Task: estimate the DFT-PBEsol result for La2Co2SiGeP2 (P21/m) (spins alternating (010) planes).
Answer: density 6.244 g/cm^3 and mean nearest-neighbour distance 2.441 Å

Q: What does HSE06@PBE give for InAl2Sb3 (Imm2)?
A: The computed VBM–CBM gap is 1.40 eV.

Q: What does DFT (LDA) give for Hf<sub>3</sub>Br<sub>2</sub>Cl<sub>4</sub> (P3m1)?
A: The orientationally averaged effective hole mass (harmonic average) is 0.554 m₀.

Task: estimate the DFT-PBEsol result for BaVF6 (R-3m).
Answer: volume per atom 14.0 A^3/atom

Task: estimate the DFT-PBEsol result for Ag<sub>2</sub>PtMg<sub>3</sub> (P4/mmm).
Answer: formation energy per atom -0.44 eV atom⁻¹

Q: What does DFT (r2SCAN) give for La4As2SSe2 (C2/m) (-1% uniaxial strain along [010])?
A: The longest S–X distance (X = first-shell neighbor) is 2.830 Å and the average transverse strain is 0.205 %.

Experimentally, unstrained NbPt3 (P21/m) has a volume of 15.35 Å³/atom (diffraction).
Q: What does PET-OMAD-S (machine-learned potential) give for NbPt3 (Pmmn) (+1% biaxial strain in the (001) plane)?
A: The volume per atom is 15.5 A^3/atom.

Task: estimate the HISS result for GaInFe<sub>6</sub>B (P-6) (FM).
Answer: DOS within ~0.2 eV of E<sub>F</sub> 0.178 states/eV per atom, DOS spin polarization near E<sub>F</sub> -1.54 % and highest spin moment of any atom 3.040 μ_B

Task: estimate the DFT-PBEsol result for Zr3Ni4Ge4 (Immm) (+2.4% biaxial strain in the (001) plane).
Answer: DOS within ~0.4 eV of E<sub>F</sub> 0.447 states/eV per atom, strain energy 16.71 meV atom⁻¹ and mean biaxial stress (tension positive) 7.496 GPa

Q: What does PET-OMAD-S (machine-learned potential) give for anti-La2O3-type magnesium nitride?
A: The volume per atom is 11.5 A^3/atom.

Q: What does DFT (r2SCAN) give for Sn<sub>4</sub>Ge<sub>7</sub>C<sub>5</sub> (Pm)?
A: The cell parameter a is 5.410 Å, the unit-cell edge length b is 3.197 Å, the length of lattice vector c is 17.26 Å, the density is 5.810 g/cm^3, the mean nearest-neighbour distance is 2.056 Å and the conventional-cell β is 92.60 deg.

Q: What does SevenNet-l3i5 (machine-learned potential) give for Ni<sub>3</sub>Co<sub>6</sub>MoTi<sub>2</sub> (R3m) (remark: without LO-TO splitting)?
A: The highest phonon wavenumber at q = 0 (without LO–TO splitting) is 281 cm^-1.